Simulation summary

Calculations on V4C3N (Pm-3m) with GFN1-xTB (tight binding) yield a volume of 8.7 Å³ per atom. With DFT (PBEsol), we obtain for ordered GaAs0.8Sb0.2 (I-4m2) an energy of formation of -0.26 eV per atom. With AM05, we obtain for CoWP (Pnma) a density of states within about 0.4 eV of the Fermi level of 0.608 states/eV per atom. In the lab, MnB (Pnma) at ambient pressure shows a saturation moment per atom of 0.96 μB. With r2SCAN meta-GGA, we obtain for FeB-type MnB (Pnma) (under 4.5 GPa pressure) a net moment of 1.01 μB per atom. In the lab, Nb3Se4 (P63/m) shows a volume of 21.48 Å³/atom (diffraction). With PET-MAD-S 1.6 (machine-learned potential), we obtain for Nb3Se4 (P63/m) a volume of 22.1 Å³ per atom. With PET-MAD-S 1.6 (machine-learned potential), we obtain for ordered Sc0.5Al0.5N (P-4m2) a shear modulus (Hill average) of 68.39 GPa, a Young's modulus (Hill average) of 180.5 GPa, an elastic constant C11 of 297.4 GPa, an elastic constant C12 of 60.37 GPa, an elastic constant C13 of 139.9 GPa and an elastic constant C33 of 227.9 GPa. Calculations on YSc2In2N5 (I4mm) with PET-MAD-S 1.6 (machine-learned potential) yield an energy of formation of -1.23 eV per atom. With optB88-vdW, we obtain for HfMo2VO8 (P-4m2) (remark: doubtful: it includes the strain energy of another functional's geometry) an energy of formation of -2.73 eV per atom. With DFT (PBE), we obtain for HfZr (P-6m2) an energy of formation of 0.00 eV per atom. With SCAN, we obtain for ordered In0.5Al0.5Sb (R3m) ((0001)-plane biaxial strain: +1.5%) a hole mass (harmonic mean over directions) of 0.072 m_e, an energy relative to the unstrained cell of 4.372 meV/atom and a mean in-plane stress, positive in tension of 1.566 GPa. With DFT (PBEsol), we obtain for ordered Sn0.25Ge0.25Si0.5O2 (Cmmm) (under 10 GPa pressure) a hole mass (harmonic mean over directions) of 1.280 m_e. Calculations on BN (P-6m2) with DFT-LDA (remark: doubtful) yield a hole mass (harmonic mean over directions) of 0.896 m_e. Calculations on Rh2AuAg (P2/m) with DFT (PBEsol) yield a volume of 15.1 Å³ per atom. With DFT-LDA, we obtain for GeSi2N4 (Cc) (+1% uniaxial strain along [010], other dimensions held) a calculated band gap of 3.16 eV. With DFT-LDA, we obtain for Nb2S5 (P2/m) a density of states within about 0.2 eV of the Fermi level of 0.588 states/eV per atom. With DFT-LDA, we obtain for C54 TiSi2 (Fddd) (+2% biaxial strain in the (001) plane) a longest distance from Ti to its first shell of neighbours of 2.777 Å and a strain normal to the (001) plane of -0.630 %. Calculations on AuCNS (P63mc) with DFT (PBE) yield a hole mass (harmonic mean over directions) of 0.604 m_e. With DFT (PBEsol), we obtain for YSc4In2N7 (Cm) (ε_[010] = +3.6%, uniaxial) a lattice constant a of 13.96 Å, a lattice constant b of 3.370 Å, a lattice constant c of 7.854 Å, a density of 5.753 g/cm³, a mean distance to the nearest neighbour of 2.236 Å and a shortest distance from In to its first shell of neighbours of 2.208 Å. With GFN1-xTB (tight binding), we obtain for TaMo3S8 (Imm2) (ε_[001] = -1%, uniaxial) a volume of 17.3 Å³ per atom. With DFT (PBE), we obtain for In2BAlN4 (Pm) a mean electron mass of 0.14 electron masses. With PET-OMat-S+D3(BJ) (machine-learned potential), we obtain for Al3As2Sb (P3m1) (-1.5% biaxial strain in the (11-20) plane) a lowest optical phonon at the zone centre (negative if imaginary) of 44.59 cm⁻¹. Experiment gives TlCdCl3 (Pnma) a volume of 26.44 Å³/atom (diffraction). With vdW-DF-C09, we obtain for cubic perovskite TlCdCl3 a volume of 27.4 Å³ per atom. Calculations on ordered CdS0.8Se0.2 (R3m) ((10-10)-plane biaxial strain: -1.6%) with PBE+D3 yield a hole mass (harmonic mean over directions) of 0.319 m_e. Calculations on Ba2TiSnO6 (P4/mmm) ((100)-plane biaxial strain: +0.8%) with PET-OMat-S (machine-learned potential) yield a volume of 14.1 Å³ per atom. With GLLB-SC, we obtain for MgSnO2 (R-3m) a calculated band gap of 0.69 eV. Calculations on HfWO5 (Cm) (+1% biaxial strain in the (100) plane) with DFT (PBEsol) yield a volume of 14.3 Å³ per atom. Calculations on Mg2PbZn3Te6 (P3m1) with DFT (PBEsol) yield a mean electron mass of 0.78 electron masses. Calculations on LuSbAs (C2) (ε_[010] = +3%, uniaxial) with TPSS yield a density of states within about 0.4 eV of the Fermi level of 0.294 states/eV per atom. Calculations on Pt2Pd2GeV (Pmmm) with DFT (PBEsol) yield a volume of 15.8 Å³ per atom. Experimentally, GaP0.5As0.5 (alloy, F-43m) has a band gap of 2.0 eV (300 K). Calculations on CuAu-ordered GaP0.5As0.5 with mBJ yield a calculated band gap of 1.87 eV. Calculations on Sn2Pb4C3Ge3 (P3m1) with DFT (PBEsol) yield a density of states within about 0.4 eV of the Fermi level of 0.321 states/eV per atom. With PET-OMat-S (machine-learned potential), we obtain for Ni2MnHg (Fm-3m) (remark: without LO-TO splitting) a top optical phonon of 207 cm⁻¹.